r²SCAN run on Fe2CoGe (P4/mmm) finished: spontaneous magnetization = 1.73 T, spin polarization of the density of states at the Fermi level = -45 % [experiment: Fe2CoGe (F-43m): saturation moment per atom = 1.25 μB (polycrystal, 5 K, SQUID magnetometry at 5 T)]
r²SCAN run on TiCo2Ir (#123) finished: spontaneous magnetization = 0.64 T, spin polarization of the density of states at the Fermi level = -78 %
r2SCAN+rVV10 run on RbPuVS4 (#11) finished: spontaneous magnetization = 0.39 T
r²SCAN run on Ca2Ni3Ir (#166) finished: spontaneous magnetization = 0.037 T, spin polarization of the density of states at the Fermi level = -24 %
r²SCAN run on Ti5ZnAl2 (I4/mmm) finished: spontaneous magnetization = 0.073 T, spin polarization of the density of states at the Fermi level = -15 %
r2SCAN+U run on BaV3(BO3)4 (#1) finished: spontaneous magnetization = 0.28 T
r2SCAN+U+rVV10 run on RbCo2PdBr8 (P-1) finished: spontaneous magnetization = 0.17 T
r²SCAN run on Cr3TaS8 (#166) finished: spontaneous magnetization = 0.36 T, spin polarization of the density of states at the Fermi level = 84 %
r²SCAN run on VPd2Pt8 (#12) finished: spontaneous magnetization = 0.002 T, spin polarization of the density of states at the Fermi level = -12 %
r2SCAN+U run on BaPu2O4 (Fd-3m) finished: spontaneous magnetization = 0.86 T
r²SCAN run on MnPdZnGa (#216) finished: spontaneous magnetization = 0.81 T, spin polarization of the density of states at the Fermi level = -19 %
r2SCAN+rVV10 run on C12H9EuN2O8 (#9) finished: spontaneous magnetization = 0.21 T
r²SCAN run on La2Rh2O7 (Fd-3m) finished: spontaneous magnetization = 0.16 T, spin polarization of the density of states at the Fermi level = -99 %
r2SCAN+rVV10 run on C22H36CuN6O12 (P-1) finished: spontaneous magnetization = 0.018 T
r²SCAN run on Y3Zn3Al2 (Cmcm) finished: spontaneous magnetization = 0.029 T, spin polarization of the density of states at the Fermi level = 35 %
r²SCAN run on Fe4Rh5Cu (#123) finished: spontaneous magnetization = 1.62 T, spin polarization of the density of states at the Fermi level = -54 %
r²SCAN run on La3PdSi2 (#62) finished: spontaneous magnetization = 0.068 T, spin polarization of the density of states at the Fermi level = 73 %
r²SCAN run on Cr3S4 (#227) finished: spontaneous magnetization = 0.92 T, spin polarization of the density of states at the Fermi level = 100 %
r²SCAN run on LaNi10Si2 (Immm) finished: spontaneous magnetization = 0.11 T, spin polarization of the density of states at the Fermi level = -37 %
r²SCAN run on Ce8CoGa3 (#186) finished: spontaneous magnetization = 0.29 T, spin polarization of the density of states at the Fermi level = 53 %
r2SCAN+rVV10 run on Tl3YNp2Se6 (#12) finished: spontaneous magnetization = 0.26 T
r²SCAN run on YMgZr2 (#99) finished: spontaneous magnetization = 0.048 T, spin polarization of the density of states at the Fermi level = -7 %
r2SCAN+rVV10 run on MnFeTe4 (#12) finished: spontaneous magnetization = 0.25 T, spin polarization of the density of states at the Fermi level = 31 %
r²SCAN run on Ti8Co3Al4 (#115) finished: spontaneous magnetization = 0.26 T, spin polarization of the density of states at the Fermi level = -7 %